First-principles data

At the DFT (PBE) level, orthorhombic Ge2 Pd1 Pt1 in Pmn21 (P = 7.5 GPa) shows a volume of 15.9 Å^3/atom.

According to DFT (PBEsol), trigonal Ge2 Ir2 Ni1 Si1 in P3m1 has a mean density of states in a window of roughly ±0.2 eV centred on E_F of 0.547 states/eV per atom.

At the PBE+D3(BJ) level, rhombohedral As6 Ga7 P1 in R3m (-2.4% (0001) biaxial strain) shows a harmonic mean of the directional hole effective masses of 0.099 m₀.

According to DFT-LDA, a 2D slab of Bi2 Ge1 S1 Te3 (remark: doubtful) has an electron affinity (EA) of 4.62 eV.

At the DFT-LDA level, cubic Cl6 Ga1 In1 K2 in Fm-3m shows a computed electronic band gap of 0.82 eV.

At the DFT (PBE) level, orthorhombic O5 Ta2 in Pmmn ((100) in-plane biaxial strain of +2%, no out-of-plane cell relaxation) shows an E_strained − E_unstrained of 13.48 meV per atom and an average in-plane stress (tensile positive) of 7.428 GPa.

At the PBE0@PBE level, tetragonal Mg1 O2 Sn1 in P4mm shows a computed E_g (direct) of 3.611 eV.

According to DFT-LDA, Cr2Te3 in R-3 has a volume of 22.8 Å^3/atom. As measured, Cr2Te3 (P-31c) has a volume of 24.27 Å³/atom (diffraction).

At the r2SCAN meta-GGA level, GeSi2C2Sn in Imm2 shows a unit-cell parameter a of 3.207 Å, a lattice constant b of 3.565 Å, a c of 15.81 Å, a ρ of 4.988 g/cm3, a nearest-neighbor distance averaged over all atoms of 2.021 Å and a minimum first-shell distance around C of 1.899 Å.

According to DFT (PBE), Sn4Se3S in Pm-3m (on the lattice of Pb4Se3S) has an isotropic shear modulus μ (Hill approximation) of 24.44 GPa, an E_VRH of 59.64 GPa, a single-crystal elastic constant C11 of 83.99 GPa, a single-crystal elastic constant C12 of 11.24 GPa, a single-crystal elastic constant C44 of 18.64 GPa and a Poisson's ratio (Voigt–Reuss–Hill average) of 0.220.

According to GFN1-xTB (tight binding), hexagonal Si1 Sn1 in P63mc has a volume of 27.5 Å^3/atom.

According to DFT-LDA, trigonal Ge2 Sb1 Sc1 Te5 in P3m1 (+1% (0001) biaxial strain) has a volume of 27.9 Å^3/atom.

At the PET-OMAD-S (machine-learned potential) level, trigonal Al1 Ga2 N3 in P3m1 shows an enthalpy of formation of -0.90 eV per atom.

According to RPBE, Mo2SiGe3 in Amm2 has an enthalpy of formation of -0.13 eV per atom.

At the DFT (PBE) level, rhombohedral Al1 In1 O3 in R32 (+0.5% (0001) biaxial strain) shows a computed E_g (direct) of 2.808 eV.

According to DFT (PBE), tetragonal In1 N2 Sc1 in P4/mmm has a unit-cell parameter a of 3.255 Å, a c of 4.659 Å, a ρ of 6.317 g/cm3, a nearest-neighbor distance averaged over all atoms of 2.302 Å, a minimum first-shell distance around In of 2.302 Å and a longest In–neighbour distance in the first coordination sphere of 2.329 Å.